{"compound": "YPdAu4", "space_group": "F-43m", "method": "PBEsol", "formation energy [eV per atom]": -0.48}
{"compound": "Cu3Ag", "space_group": "Pmmn", "method": "MACE-MPA-0 (machine-learned potential)", "Hill shear modulus [GPa]": 32.66, "Young's modulus (Voigt–Reuss–Hill average) [GPa]": 89.46, "Poisson's ratio from the Hill-averaged bulk and shear moduli": 0.370, "longitudinal wave velocity of the polycrystalline aggregate [km s⁻¹]": 4.163, "aggregate shear-wave velocity VS [km s⁻¹]": 1.893, "θD^el [K]": 266.2}
{"compound": "Al4InP2Sb3", "space_group": "Imm2", "system": "+1.5% uniaxial strain along [001]", "method": "HSE06", "unit cell dimension a [angstrom]": 4.178, "cell parameter along the b axis [angstrom]": 21.01, "c lattice constant [angstrom]": 6.060, "crystal density [g/cm^3]": 4.057, "mean nearest-neighbour distance [angstrom]": 2.494, "minimum distance from Al to its nearest neighbors [angstrom]": 2.378}
{"compound": "Tl3TeO3F3", "space_group": "R3", "method": "SevenNet-0 (machine-learned potential)", "remark": "doubtful: it relaxed to a cell whose proportions differ from the given one's by over 8%", "Hill shear modulus [GPa]": 3.56, "Young's modulus (Voigt–Reuss–Hill average) [GPa]": 10.22, "C11 [GPa]": 33.66, "C12 [GPa]": 31.20, "C13 [GPa]": 21.88, "C33 [GPa]": 25.93}
{"compound": "Ag2AuSb4", "space_group": "C2/m", "system": "+1% (001) biaxial strain, out-of-plane dimension fixed", "method": "r²SCAN", "remark": "doubtful: a control may not isolate what it is meant to, or may not be quite as described", "electronic density of states near the Fermi level (within about 0.2 eV) [states/eV per atom]": 0.484}
{"compound": "Cs2Rh2NiS4", "space_group": "Cmme", "method": "PBEsol+DMFT", "maximum PM-phase persistent d-shell moment [μ_B]": 0.127, "maximum short-time (τ = 0) d-shell moment [μ_B]": 1.238}
{"compound": "Al2TaN3O", "space_group": "Immm", "method": "r²SCAN", "electronic density of states near the Fermi level (within about 0.2 eV) [states/eV per atom]": 0.172}
{"compound": "Ge2Sn2STe3", "space_group": "P4/mmm", "method": "PBEsol", "formation energy [eV per atom]": -0.17}
{"compound": "PtCu2Al4", "space_group": "C2/m", "method": "MS0", "electronic density of states near the Fermi level (within about 0.2 eV) [states/eV per atom]": 0.346}
{"compound": "ScAgSe2", "space_group": "P-3m1", "system": "+2.25% (10-10) biaxial strain, out-of-plane dimension fixed", "method": "PBEsol", "hole effective mass (harmonic mean over directions) [m_e]": 0.254, "E_strain [meV/atom]": 9.994, "avg. in-plane stress (+ = tension) [GPa]": 3.446}
{"compound": "ordered Cd0.5Zn0.5S0.5Se0.5", "space_group": "R3m", "method": "HSE06", "unit cell dimension a [angstrom]": 4.079, "c lattice constant [angstrom]": 40.42, "crystal density [g/cm^3]": 4.941, "mean nearest-neighbour distance [angstrom]": 2.449}
{"compound": "Ag3BrI2", "space_group": "Imm2", "method": "PBEsol", "volume [Å^3/atom]": 31.9}
{"compound": "Y2Cr2CSi2", "space_group": "C2/m", "method": "optB88-vdW", "calculated bandgap [eV]": 0.00}
{"compound": "cesium hexachloroniobate(V)", "space_group": "R-3m", "method": "PBEsol", "volume [Å^3/atom]": 31.3}
{"compound": "Cs2Ag2ZrSe4", "space_group": "C222", "system": "C222 ordering, 50% unlike pairs", "method": "r²SCAN", "volume [Å^3/atom]": 31.4}
{"compound": "ordered Cd0.75Hg0.25S0.5Te0.5", "space_group": "Pmm2", "method": "PBEsol", "compression modulus [GPa]": 50}
{"compound": "ordered Hg0.4Zn0.6S", "space_group": "R3m", "system": "-1% [1-100] uniaxial strain", "method": "PBEsol", "E_strain [meV/atom]": 0.475, "stress along the uniaxial loading direction (positive for tension) [GPa]": -0.636}
{"compound": "Pt2Co3Ni2Al7", "space_group": "P2/m", "system": "shear strain of +3% between the [010] and [100] directions", "method": "PBEsol", "net spin moment [μB per atom]": 0.12}
{"compound": "TaIrCo4", "space_group": "F-43m", "system": "(001) plane strained biaxially by +1.5%", "method": "MVS", "calculated bandgap [eV]": 0.00}
{"compound": "C2Cl3N", "space_group": "P21/c", "system": "external pressure of 1.5 GPa", "method": "HSE06+BSE", "ground-state direct-exciton binding energy [eV]": 2.161, "lowest bright exciton energy [eV]": 4.745, "BSE refractive index at 589 nm": 1.829}
{"compound": "CuAuAl2Se4", "space_group": "I-4", "method": "GLLB-SC", "calculated direct band gap [eV]": 1.807}
{"compound": "Sc4TaTiCo6", "space_group": "I4/mmm", "method": "PBEsol", "aggregate shear-wave velocity VS [km s⁻¹]": 2.824, "θD^el [K]": 388.0}
{"compound": "Fe3Co2Ni7", "space_group": "C2", "system": "(001) plane strained biaxially by -1%", "method": "PBEsol", "electronic density of states near the Fermi level (within about 0.4 eV) [states/eV per atom]": 0.849, "spin polarisation near the Fermi level [%]": -45.20, "max. atomic spin moment ms [μ_B]": 2.719, "E_strain [meV/atom]": 3.111, "avg. in-plane stress (+ = tension) [GPa]": -5.097}
{"compound": "CsIBr", "space_group": "Cm", "system": "Cm ordering, 25% unlike pairs", "method": "PBEsol", "formation energy [eV per atom]": -1.33}
{"compound": "double perovskite Cs2NaYbCl6", "system": "(001) plane strained biaxially by +2.4%", "method": "HSE06", "remark": "doubtful: two programs disagree under PBEsol; 4f levels left out", "calculated bandgap [eV]": 6.63, "experimental value": "Cs2NaYbCl6 (Fm-3m): optical gap 4.12 eV (nanostructure, UV-vis absorption)"}
{"compound": "CrCo2", "space_group": "Pnma", "method": "r²SCAN", "min. optical phonon freq. at Γ (imag. as negative) [1/cm]": 155.5}
{"compound": "SrIr2Si2", "space_group": "I4/mmm", "system": "+1.5% [100] uniaxial strain", "method": "HSE06", "electronic density of states near the Fermi level (within about 0.2 eV) [states/eV per atom]": 0.201}
{"compound": "CsCaSbCl6", "space_group": "P312", "system": "+1% biaxial strain in the (0001) plane", "method": "LDA", "remark": "doubtful: it relaxed to a cell whose proportions differ from the given one's by over 8%", "calculated direct band gap [eV]": 3.068}
{"compound": "Rb2KCu3As2", "space_group": "R-3m", "method": "HSE06", "volume [Å^3/atom]": 27.3}
{"compound": "BaAuCdGe2", "space_group": "I-4m2", "method": "SevenNet-0 (machine-learned potential)", "min. optical phonon freq. at Γ (imag. as negative) [1/cm]": -26.03}
{"compound": "C6H4Br2S", "space_group": "P21/c", "system": "external pressure of 1 GPa", "method": "PET-MAD-S 1.6+D3(BJ) (machine-learned potential)", "volume [Å^3/atom]": 13.1, "experimental value": "C6H4Br2S (P21/c) at ambient pressure: volume 14.62 Å³/atom (173 K, diffraction)"}
{"compound": "Al6N5Sb", "space_group": "R3", "method": "HSE06", "crystal density [g/cm^3]": 3.898, "mean nearest-neighbour distance [angstrom]": 1.964, "unit cell dimension a [angstrom]": 5.724, "c lattice constant [angstrom]": 15.93, "average distance from the Sb site to its 4 nearest neighbors [angstrom]": 2.456}